First-principles data

lead hafnium oxide (I4/m, tetragonal); r²SCANh; calculated smallest direct gap 3.539 eV; vs expt.: PbHfO3 (perovskite, Pbam): band gap = 3.4 eV (optical measurement)
InAl₃PAs₃ (Pm, monoclinic), uniaxial strain ∥ [001]: -2.4%; PBE0; calculated smallest direct gap 2.627 eV
LiNbO3 (Pna21), -1.2% biaxial strain in the (001) plane; HSE06@PBE; calculated smallest direct gap 5.273 eV; vs expt.: unstrained LiNbO3 (R3c): smallest direct gap = 4.12 eV (optical absorption)
PbGe2Te3 (Immm); r2SCAN; calculated smallest direct gap 0.564 eV
β-tridymite SiO2 (P63/mmc); PBE0@PBE; calculated smallest direct gap 7.977 eV; vs expt.: SiO2 (P42/mnm): optical gap = 8.75 eV (single crystal, 290 K, optical absorption threshold)
anti-K2NiF4-type Ca₄Bi₂O, uniaxial strain ∥ [001]: -1.5%; PBEsol; calculated smallest direct gap 1.032 eV
sphalerite (zinc(II) sulfide), +1% [110] uniaxial strain, lateral dimensions fixed; GW (G0W0@PBE); calculated smallest direct gap 3.056 eV; vs expt.: unstrained ZnS (β, F-43m): band gap = 3.66 eV
gallium monosulfide (R-3m, rhombohedral); GW (G0W0@PBE); calculated smallest direct gap 2.593 eV; vs expt.: GaS (3-layer polytype, R-3m): band gap = 2.55 eV (film, room-temperature photoluminescence)